Computed values

Task: estimate the HSE result for Cu2PtNiAl4 (P4/mmm).
Answer: theoretical band gap Eg 0.00 eV

Q: What does HSE give for Co4NiPd2Pt3(110) surface (P4/mmm) (slab thickness = 7.5 Å)?
A: The theoretical band gap Eg is 0.00 eV.

Q: What does GGA-PBEsol give for AsAuSr(11-20) surface (P63/mmc) (slab thickness = 8.9 Å)?
A: The theoretical band gap Eg is 0.32 eV.

Task: estimate the r2SCAN+D4 result for AsGa3InN3 (Cm).
Answer: theoretical band gap Eg 0.00 eV

Q: What does HSE give for the (11-20) surface of AuPd2InSn2 (P-3m1) (9.1 Å film)?
A: The theoretical band gap Eg is 0.00 eV.

Task: estimate the HSE03 result for pyrochlore Ge2Lu2O7 (Fd-3m).
Answer: theoretical band gap Eg 4.95 eV

Q: What does B3PW91 give for CrMg6N8W (Cm)?
A: The theoretical band gap Eg is 3.09 eV.

Task: estimate the optB88-vdW result for Hf2S6Sn (P-31m).
Answer: theoretical band gap Eg 0.64 eV

Task: estimate the GW (G0W0 from r2SCAN) result for AgInP2Se6 (P-31c).
Answer: theoretical band gap Eg 1.61 eV

Q: What does HSE06+D3(BJ) give for a two-dimensional structure of Se2Te2TiZr (P2/m) (N = 3 layers)?
A: The theoretical band gap Eg is 0.00 eV.

Task: estimate the optPBE-vdW result for a (110) surface slab of Ca2Pd3 (roughly 9 angstroms thick).
Answer: theoretical band gap Eg 0.00 eV

Q: What does HSE give for Mg3Ni4Ti (P4/mmm)?
A: The theoretical band gap Eg is 0.00 eV.

Task: estimate the HSE result for the (10-10) surface of Mg6Pt2Ag (P-3m1) (11.9 Å film).
Answer: theoretical band gap Eg 0.00 eV

Q: What does r²SCAN give for Al2MgO4 (R3m)?
A: The theoretical band gap Eg is 5.49 eV.

Q: What does v2-sregTM give for Au6GeSr (R-3m)?
A: The theoretical band gap Eg is 0.00 eV.

Task: estimate the r²SCAN result for FNSr2(001) surface (Fd-3m) (slab thickness = 7.9 Å).
Answer: theoretical band gap Eg 1.08 eV

Task: estimate the r²SCAN result for Pb4SSeTe2(010) surface (C2/m) (slab thickness = 11.0 Å).
Answer: theoretical band gap Eg 0.48 eV

Task: estimate the LDA result for a two-dimensional structure of SSeW (Pm) (1 ML).
Answer: theoretical band gap Eg 1.68 eV
As measured, SSeW (P3m1) has an optical gap of 1.89 eV (film, 1 layer, 4 K, reflectance contrast and photoluminescence).

Task: estimate the r²SCAN result for AuSnSr (Cmcm).
Answer: theoretical band gap Eg 0.00 eV

Q: What does LDA give for GeSiTiZr (Pm)?
A: The theoretical band gap Eg is 0.00 eV.

Q: What does HSE give for a (100) surface slab of Sc2SnZn2 (≈10-Å-thick layer with the outermost Sc substituted by Hf, indices in the ordered crystal's lattice basis)?
A: The theoretical band gap Eg is 0.00 eV.

Q: What does HSE give for the (010) surface of Pt3Sb2 (Ibam) (11.0 Å film)?
A: The theoretical band gap Eg is 0.00 eV.

Q: What does HSE give for the (10-10) surface of YAgAl4Ge2 (R-3m) (3.6 Å film)?
A: The theoretical band gap Eg is 0.00 eV.

Task: estimate the HSE12s result for AlCu2Pt(110) surface (F-43m) (slab thickness = 8.4 Å).
Answer: theoretical band gap Eg 0.00 eV